DFT results

compound  symmetry  case  method  result  experiment
InSr3O  Pm-3m, No. 221  -  DFT-LDA  ΔHf -1.47 eV per atom  -
Li2K2SeTe  P4mm, No. 99  +2.4% uniaxial strain along [110], other dimensions held  r2SCAN meta-GGA  ΔE vs. the undeformed cell 2.242 meV/atom; stress along the uniaxial loading direction (positive for tension) 1.062 GPa  -
K2PtSe2  Immm  on the lattice of K2PtS2  HSE06 hybrid DFT  theoretical Eg 2.10 eV  -
ZnBeS2  I-42d, No. 122  -  GLLB-SC  effective mass of electrons 0.42 m₀  -
Mo4NbTa  P-3m1, No. 164  -  GAM  atomic volume 16.5 Å^3/atom  -
V2S3Se  Pm, No. 6  -  r2SCAN+rVV10  theoretical density 4.189 g/cc; mean nearest-neighbor separation 2.354 Å; a-axis lattice constant 5.800 Å; unit cell dimension b 3.255 Å; lattice constant c 5.817 Å; β (conventional cell) 90.08 °  -
kesterite SnZnAg2Te4  -  -  DFT-LDA  ΔHf -0.15 eV per atom  -
IrZrSb  F-43m, No. 216  -  r2SCAN meta-GGA  theoretical Eg 1.67 eV  optical gap = 1.9 eV (diffuse reflectance)